DFT results

r²SCAN gives hexagonal CoSn (#191) a volume of 17.1 Å³ per atom.
r²SCAN gives orthorhombic Zr2Cr3Si5 (#46) a volume of 15.5 Å³ per atom.
r²SCAN predicts that YIn3O6 (P2/c) has a volume of 13.6 Å³ per atom.
r²SCAN gives monoclinic SrHfSnS5 (#4) a volume of 24.1 Å³ per atom.
r2SCAN+rVV10 gives monoclinic Ag5AlS4 (#4) a volume of 19.5 Å³ per atom.
r²SCAN gives trigonal Ru3H (#164) a volume of 10.7 Å³ per atom.
r²SCAN predicts that tetragonal Mn2Pt (#141) has a volume of 14.6 Å³ per atom.
r2SCAN+U+rVV10 predicts that monoclinic Hg2MnF6 (#12) has a volume of 15.3 Å³ per atom.
r2SCAN+rVV10 gives Mo2Te3 (C2/c) a volume of 26.6 Å³ per atom.
r²SCAN predicts that orthorhombic Lu3Cr2Si3 (#63) has a volume of 18.8 Å³ per atom.
r2SCAN+rVV10 gives hexagonal boron arsenide (#194) (spin polarisation off) a volume of 20.0 Å³ per atom. Experimentally, BAs (F-43m) has a volume of 13.63 Å³/atom (diffraction).
r²SCAN gives orthorhombic InZr2SiN5 (#60) a volume of 12.5 Å³ per atom.